DFT results

Ti₃Pt₃Si₂Ge (space group P6̄); PBEsol+DMFT; largest lasting moment of a d shell in the paramagnet 0.178 μB; largest instantaneous moment of a d shell 1.639 μB; mass enhancement of the quasiparticles 1.172
Sr₃Ga₃Si₂SbO₁₄ (space group P321), in the Ba₃Ga₃Si₂SbO₁₄ lattice; DFT (PBEsol); median energy of the optical transitions 9.598 eV
LaWO₄ (space group C2/c), under biaxial strain of +2% in the (010) plane; r2SCAN meta-GGA; lattice constant a 7.135 Å; lattice constant b 11.36 Å; lattice constant c 5.224 Å; density 7.716 g/cm³; mean distance to the nearest neighbour 1.993 Å; shortest distance from O to its first shell of neighbours 1.860 Å
SnTaSTe₃ (space group P3m1); DFT-LDA (remark: doubtful: it includes the strain energy of another functional's geometry); formation energy -0.27 eV/atom
HfMn₂Cu (space group P4/mmm); RPA@PBEsol (remark: doubtful: it includes the strain energy of another functional's geometry); formation energy 0.10 eV/atom
Ni₂SiO₄ (space group Fd3̄m); HSE06 hybrid DFT; largest spin moment on one atom 1.714 μB; vs experimental value: Ni2SiO4 (Pnma): ordered moment 2.08 μB (for Ni, the larger of two sites' moments, at 2 K, by neutron diffraction, on a powder)
BaCdO₂ (space group P4/nmm); PBEsol+D3(BJ); volume 17.0 Å³/atom; vs experimental value: BaCdO2 (Pnma): volume 16.86 Å³/atom (diffraction)
Hf₆RuTeSe (space group P6̄); r2SCAN-L; density of states within about 0.2 eV of the Fermi level 0.564 states/eV per atom
C₁₀H₆Br₆N₂O₂ (space group P1̄); rVV10; formation energy -0.22 eV/atom
NbV5C2As2 (space group Amm2); r2SCAN meta-GGA; volume 12.4 Å³/atom
TaW₆Ru (space group P4/mmm); rev-vdW-DF2 (remark: doubtful: it includes the strain energy of another functional's geometry); formation energy 0.04 eV/atom
CaNiO₃ (space group Pm3̄m); MACE-MPA-0 (machine-learned potential); volume 11.0 Å³/atom
BaSrPb₂S₄ (space group P2/m), in the BaSrPb₂Se₄ lattice; DFT (PBEsol); bulk modulus 33 GPa
Co₄Ni (space group Immm); r2SCAN meta-GGA; volume 10.7 Å³/atom
InAsSSe2 (space group P3m1); HSE06 hybrid DFT; theoretical band gap 0.96 eV
W₂Mo₂Se₃Te₅ (space group Cm); evGW0@r2SCAN; theoretical smallest direct gap 1.503 eV